Computed values

Within PBE+D3(BJ), GaAgSSe in P6̄m2 (remark: without LO-TO splitting) is found to have an ω_max(Γ) of 333 cm-1.

Within LDA, MgSnO2 in Pmm2 is found to have a computed VBM–CBM gap of 1.41 eV.

TiSnBa₂O₆ in P4/mmm was studied in PBEsol (remark: doubtful), where its effective mass of electrons equals 0.66 m₀.

Within HSE06@PBE, ZrHfSr₂O₆ in P4/mmm (at p = 5 GPa) is found to have a computed VBM–CBM gap of 5.43 eV.

Within PBEsol, Ca₄Te₃Se in Pm3̄m is found to have a G_VRH of 26.98 GPa, a modulus of elasticity (Hill average) of 66.83 GPa, a C11 of 98.37 GPa, a C12 of 14.75 GPa and a C44 of 19.97 GPa.

Within PBEsol, Al₇InN₈ in P4/mmm (under biaxial strain of +3% in the (001) plane) is found to have a (001) out-of-plane strain of -2.177 %.

Within RPBE, SnBi in Fm3̄m is found to have an average volume per atom of 33.2 Å³/atom.

Within PBEsol, TiSi₂NbC₄ in P3m1 ((0001) biaxial strain, ε∥ = -2.4%, ε⊥ = 0) is found to have an average nearest-neighbor distance of 1.909 Å, a shortest Nb–X distance (X in the first shell) of 2.023 Å and a longest Nb bond length in the first coordination shell of 2.117 Å.

Within HSE06@PBE, LiHO in Pmc21 is found to have a computed VBM–CBM gap of 6.33 eV.

In experiments on unstrained Pd3P2S8 (P-3m1), the volume is 22.54 Å³/atom (diffraction). palladium thiophosphate (Pd₃P₂S₈) in P3̄m1 (+3% [11̄00] uniaxial strain) was studied in PET-MAD-S 1.6+D3(BJ) (machine-learned potential), where its average volume per atom equals 23.3 Å³/atom.

ZnPt₅As in P4/mmm was studied in LDA (remark: doubtful: it includes the strain energy of another functional's geometry), where its formation energy equals -0.23 eV atom⁻¹.

Ir₄GeSi in R3̄m was studied in PBEsol, where its electronic density of states near the Fermi level (within about 0.2 eV) equals 0.872 states/eV per atom.

Within PBE, Zr₃Ge₃N₈ in C2 is found to have a directional harmonic mean hole mass ⟨1/mh*⟩⁻¹ of 0.999 m₀.

W₅GeSi₉ in Fmm2 was studied in PBE, where its longest W bond length in the first coordination shell equals 2.677 Å.

Within PBEsol, a nanosheet of molybdenum(IV) telluride (MoTe₂) is found to have an E_vac − E_CBM of 3.73 eV.

Within PBEsol, Pd₆GeSi₂ in P6̄ is found to have a formation energy of -0.66 eV atom⁻¹.

NiCo₂Ti in P4/mmm (under biaxial strain of +1.6% in the (100) plane) was studied in PBEsol, where its lattice parameter c equals 3.595 Å, its crystallographic density Dx equals 8.249 g/cm3, its average nearest-neighbor distance equals 2.504 Å, its shortest Co–X distance (X in the first shell) equals 2.504 Å, its longest Co bond length in the first coordination shell equals 2.546 Å and its (100) out-of-plane strain equals -1.786 %.

platinum monosilicide (PtSi) in Fm3̄m was studied in PBE, where its electronic density of states near the Fermi level (within about 0.2 eV) equals 0.415 states/eV per atom, its average Fermi velocity equals 9.505 10⁵ m/s, its G_VRH equals 27.41 GPa and its modulus of elasticity (Hill average) equals 77.90 GPa.

Within PBE, Co₂GeSi in P4/mmm (in the Ru₂GeSi lattice) is found to have a magnetization M of 0.35 Bohr magnetons per atom.

Within r2SCAN, AuK₂F₄ in C2/m (starting from the C2/m structure) (remark: doubtful) is found to have an electronic density of states near the Fermi level (within about 0.4 eV) of 0.337 states/eV per atom.

Within rev-vdW-DF2, WTaSe₂Te₂ in P6̄m2 (-2% [11̄00] uniaxial strain) is found to have an electronic density of states near the Fermi level (within about 0.2 eV) of 0.560 states/eV per atom, an elastic strain energy of 4.098 meV per atom and an applied uniaxial stress (σ > 0 for tension) of -2.644 GPa.

In experiments on FeS (P-62c) at ambient pressure, the volume is 15.10 Å³/atom (diffraction). FeS in P63/mmc (at 2 GPa) was studied in PET-OMat-S (machine-learned potential), where its average volume per atom equals 12.0 Å³/atom.

Within HSE06@PBE, ZnCdMg₄As₄ in Pm (under biaxial strain of -0.5% in the (100) plane) (remark: doubtful: the k-points may have missed a band edge, or a crossing of bands) is found to have a computed VBM–CBM gap of 1.04 eV.

Within PBE, CuPt-ordered Ga₂PAs in R3m (+1.6% [0001] uniaxial strain) is found to have a ⟨ε⊥⟩ of -0.260 %.

pyrite-type platinum diarsenide was studied in r2SCAN (remark: without LO-TO splitting), where its ω_max(Γ) equals 288 cm-1.

Pt₂Hf₂SSe₇ in P3m1 was studied in optB86b-vdW, where its electronic density of states near the Fermi level (within about 0.4 eV) equals 0.159 states/eV per atom.

A sheet of MoSe2 was studied in GFN1-xTB (tight binding), where its mean in-plane stiffness (2D Young's modulus) equals 74.25 N/m.

rutile MnF2 in P42/mnm was studied in LDA, where its magnetization M equals 0.00 Bohr magnetons per atom.

Within PET-MAD-S 1.6 (machine-learned potential), Al₄Ga₃PAs₆ in Cm (under biaxial strain of -1% in the (100) plane) is found to have an average volume per atom of 22.2 Å³/atom.

Within PBEsol, PbTi2HfS6 in P4/mmm is found to have an average volume per atom of 19.4 Å³/atom.

Within PET-OMat-S (machine-learned potential), SnTa₆Ge in Pm3̄ is found to have a G_VRH of 50.28 GPa, a modulus of elasticity (Hill average) of 138.1 GPa, a C11 of 258.2 GPa, a C12 of 143.4 GPa and a C44 of 46.03 GPa.

Within PBE, GaIn₂As₃ in P3m1 is found to have a formation energy of -0.25 eV atom⁻¹.